DFT (PBE) run on HfZr3Au6In6 (space group I-42m), -2.4% biaxial strain in the (001) plane, other dimensions held finished: average DOS within approximately ±0.4 eV of the Fermi level = 0.621 states/eV per atom, average in-plane normal stress (+ tensile, − compressive) = -6.574 GPa
HSEsol run on TeSe (space group C2), C2 ordering, 100% unlike pairs finished: theoretical smallest valence-to-conduction band gap at the same k-point = 0.563 eV; vs observed: Se0.5Te0.5 (alloy, P3121): optical gap 0.75 eV (approximate, nominal composition, optical absorption)
DFT (r2SCAN) run on Zr2CTl MAX phase finished: elastic stiffness constant C33 = 224.3 GPa, elastic stiffness constant C44 = 66.68 GPa, Voigt-Reuss-Hill Poisson ratio ν_VRH = 0.232, vL (polycrystal) = 5.122 km s⁻¹, speed of sound (shear waves, polycrystal) = 3.027 km s⁻¹, Debye characteristic temperature from elastic data = 377.2 K
DFT (PBE) run on Zr4V4W3Re (space group C2/m), uniaxial strain ε = -1% along [100] finished: volume = 17.4 A^3/atom
AM05 run on CdHgTe2 (space group Pmc21), uniaxial strain ε = +1.2% along [100] finished: volume = 35.2 A^3/atom
DFT (LDA) run on SnSiC2 (space group P63mc) finished: theoretical smallest valence-to-conduction band gap at the same k-point = 2.419 eV
DFT (r2SCAN) run on CuZr (space group Pm-3m) finished: length of lattice vector a = 3.255 Å, density = 7.453 g cm⁻³, ⟨dNN⟩ = 2.819 Å, minimum distance from Zr to its nearest neighbors = 2.819 Å, maximum distance from Zr to its first-shell neighbors = 2.819 Å; vs observed: a = 3.262 Å (experimental value quoted from Pearson's handbook); CuZr (amorphous): density 7.3 g/cm³
vdW-DF-cx run on Ga2NP (space group P-6m2) finished: volume = 19.8 A^3/atom
DFT (PBEsol) run on Hf3CN2 (space group P21/m), -1% equibiaxial strain in (001) finished: average DOS within approximately ±0.4 eV of the Fermi level = 0.252 states/eV per atom, total energy per atom referenced to zero strain = 4.060 meV atom⁻¹, average in-plane normal stress (+ tensile, − compressive) = -5.521 GPa
DFT (PBEsol) run on ZnIn2O4 (space group Pnma), uniaxial strain ε = -2.4% along [100] finished: volume = 12.8 A^3/atom
RPBE run on Ba2AlTaO6 (space group Fm-3m) (remark: without LO-TO splitting) finished: maximum zone-center phonon frequency (no LO-TO splitting) = 724 cm-1
DFT (LDA) run on Pb4ZnSe5 (space group I4/mmm) finished: theoretical smallest valence-to-conduction band gap at the same k-point = 0.742 eV
DFT (PBE) run on ScIn4AlN6 (space group Cm), uniaxial strain ε = -2% along [100] finished: total energy per atom referenced to zero strain = 3.018 meV atom⁻¹, longitudinal stress in uniaxial tension (+) or compression (−) = -3.179 GPa
DFT (PBE) run on MoReTe4 (space group P-6m2) (remark: doubtful: it includes the strain energy of another functional's geometry) finished: E_f = -0.04 eV per atom
DFT (PBEsol) run on Ni6AuCu2Sn3 (space group Immm), +1% biaxial strain in the (100) plane finished: theoretical energy gap = 0.00 eV
MACE-MPA-0 (machine-learned potential) run on MgZn5O6 (space group R3), +1% biaxial strain in the (0001) plane finished: volume = 12.5 A^3/atom
HSEsol run on VNbS4 (space group P-6m2), -2.4% biaxial strain in the (0001) plane finished: theoretical energy gap = 0.00 eV
DFT (PBEsol) run on MgInAlO4 (space group R3m), uniaxial strain ε = +0.5% along [0001] finished: length of lattice vector a = 3.280 Å, c lattice constant = 25.30 Å, density = 4.863 g cm⁻³, ⟨dNN⟩ = 1.947 Å, minimum distance from O to its nearest neighbors = 1.865 Å, maximum distance from O to its first-shell neighbors = 2.181 Å
GFN1-xTB (tight binding) run on Ga2PAs (space group P3m1), [11-20]–[1-100] shear strain: +1.5% (remark: without LO-TO splitting) finished: maximum zone-center phonon frequency (no LO-TO splitting) = 301 cm-1
revPBE+D3(BJ) run on Ga3P2Sb (space group P3m1) (remark: doubtful) finished: arithmetic mean of the Voigt and Reuss shear moduli = 34.82 GPa, Young's modulus (Voigt–Reuss–Hill average) = 89.49 GPa, elastic stiffness constant C11 = 117.7 GPa, elastic stiffness constant C12 = 55.50 GPa, elastic stiffness constant C13 = 33.82 GPa, elastic stiffness constant C33 = 143.3 GPa
rev-vdW-DF2 run on WCrS2Se2 (space group P3m1) finished: volume = 18.4 A^3/atom
DFT (PBE) run on HgMg2Se3 (space group P-3m1), at the lattice parameters of PbMg2Se3 (remark: doubtful) finished: average DOS within approximately ±0.2 eV of the Fermi level = 0.092 states/eV per atom
r2SCAN0 run on ScNbO4 (space group Pmn21) finished: theoretical smallest valence-to-conduction band gap at the same k-point = 5.009 eV; vs observed: ScNbO4 (monoclinic wolframite-type, P2/c): band gap 4.8 eV (powder, UV-vis diffuse reflectance)
DFT (r2SCAN) run on Hf3Nb2O10 (space group I4/mmm), -2.4% equibiaxial strain in (001) finished: length of lattice vector a = 3.467 Å, c lattice constant = 25.26 Å, density = 9.639 g cm⁻³, ⟨dNN⟩ = 2.142 Å, minimum distance from O to its nearest neighbors = 2.138 Å, maximum distance from O to its first-shell neighbors = 2.541 Å